Task: estimate the r2SCAN result for orthorhombic Ba5Ti2Tc2O13 (Cmcm, #63).
Answer: density 6.51 g/cm³, energy above competing phases 0 meV/atom and cohesive energy 6.06 eV/atom

Q: What does r2SCAN+rVV10 give for tetragonal TbSn3Bi5 (P4/nmm, #129)?
A: The volume is 31.2 Å³ per atom.

Q: What does PET-MAD, harmonic, on a structure that the potential relaxed and DFT didn't give for Ge3MoN3 (P-1)?
A: The lowest optical phonon at Γ (negative if imaginary) by a learned potential is 21 cm⁻¹, the highest phonon at Γ without the LO shift by a learned potential is 895 cm⁻¹, the lowest phonon among the waves that double the cell (negative if imaginary) by a learned potential is 12 cm⁻¹, the most imaginary phonon (negative, or 0 if there is none) by a learned potential is 0 cm⁻¹, the top of the phonon spectrum by a learned potential is 895 cm⁻¹ and the mean phonon frequency by a learned potential is 376 cm⁻¹.

Q: What does r2SCAN give for orthorhombic Mn5GaN2 (Cmcm, #63)?
A: The shear modulus is 89 GPa and the Young's modulus is 210 GPa.

Q: What does r2SCAN give for the tetragonal Mn3Co4Ge(1 1 2) surface (P4/mmm, #123)?
A: The work function is 4.43 eV.

Q: What does r2SCAN+rVV10 give for triclinic Ge3Se4 (P-1, #2)?
A: The energy of formation is -0.26 eV per atom.

Task: estimate the r2SCAN+rVV10 result for triclinic Zr(HPO4)F2 (P-1, #2).
Answer: volume 11.6 Å³ per atom

Q: What does r2SCAN+rVV10 give for Ti3NbP5 (P21/m)?
A: The energy of formation is -1.08 eV per atom.

Task: estimate the r2SCAN+rVV10 result for triclinic ordered ThHf0.5Zr1.5Se3S3 (P-1, #2).
Answer: volume 24.7 Å³ per atom

Q: What does r2SCAN+rVV10 give for rhombohedral Ca3Mn4Bi4Te (R-3m, #166)?
A: The density is 6.35 g/cm³, the energy above competing phases is 10 meV/atom and the cohesive energy is 3.42 eV/atom.

Task: estimate the r2SCAN+rVV10 result for orthorhombic BiAuSc2O6 (Imma, #74).
Answer: energy of formation -2.36 eV per atom

Task: estimate the r2SCAN+rVV10 result for monoclinic YBiIrO5 (P21/c, #14).
Answer: density 9.06 g/cm³ and cohesive energy 5.47 eV/atom

Q: What does HSE06 give for VBO4 (C2221)?
A: The volume is 14.7 Å³ per atom.

Task: estimate the r2SCAN result for monoclinic Sr2ZnGeS5 (P21/c, #14).
Answer: energy of formation -1.42 eV per atom

Q: What does r2SCAN+rVV10 give for monoclinic CuAsF5 (P21, #4)?
A: The energy of formation is -2.10 eV per atom.

Task: estimate the r2SCAN result for the tetragonal LuCo4Ge2(1 1 0) surface (P42/mnm, #136).
Answer: surface energy 1.55 J/m²

Q: What does r2SCAN+rVV10 give for monoclinic Cu2Be2GeO5 (P21/m, #11)?
A: The calculated band gap is 0.50 eV.

Task: estimate the r2SCAN+U result for triclinic CoWO3(BO3) (P1, #1) (remark: the magnetic order is undecided).
Answer: largest atomic moment 3.01 μB and magnetisation 0.00 T

Q: What does PBEsol give for the tetragonal Nb2V4InSn(1 0 0) surface (P4/mmm, #123)?
A: The surface energy is 2.01 J/m².

Task: estimate the r2SCAN+rVV10 result for triclinic Cu2Hg2SnO5 (P1, #1).
Answer: calculated band gap 0.00 eV

Q: What does r2SCAN give for K3CuSb2 (P21)?
A: The energy of formation is -0.41 eV per atom.

Q: What does r2SCAN give for tetragonal Mo2MnB2 (P4/mbm, #127)?
A: The density is 8.36 g/cm³, the energy above competing phases is -64 meV/atom, the cohesive energy is 5.87 eV/atom and the states at Fermi level is 0.33 per eV per atom.

Q: What does r2SCAN+rVV10 give for WS2 (P-62c)?
A: The volume is 18.9 Å³ per atom.
When WS2 (R3m) is measured, the volume is 17.74 Å³/atom (diffraction).

Task: estimate the r2SCAN result for rhombohedral ScRh3O6 (R3, #146).
Answer: volume 10.9 Å³ per atom